Calculated properties

Formula, Space group, Theory, V/N [Å³/atom], experiment
BaSn2S2, "P-3m1, No. 164", r2SCAN+rVV10, 34.4, -
Y2Sc2Te3Se2S2, "P2/m, No. 10", r2SCAN, 29.6, -
BeAl2SiN4, "I-4, No. 82", HSE06, 9.3, -
YBi7Au4O18, "P1, No. 1", r2SCAN, 15.2, -
SrNiH3, "P63/mmc, No. 194", r2SCAN, 10.2, -
MoO3 (molybdic anhydride), "R3, No. 146", r2SCAN, 13.5, MoO3 (Pnma): volume = 12.69 Å³/atom (diffraction)
KC8, Fddd, r2SCAN, 12.5, -
K6Na6WO6, R-3, r2SCAN, 25.1, -
ZrRhSb, F-43m, r2SCAN, 20.8, -
Re4Os2Ir, "Cmcm, No. 63", r2SCAN, 14.4, -
Bi2CdSe4, R-3m, r2SCAN+D4, 27.4, -
LiSrBi, "Pnma, No. 62", r2SCAN, 29.0, -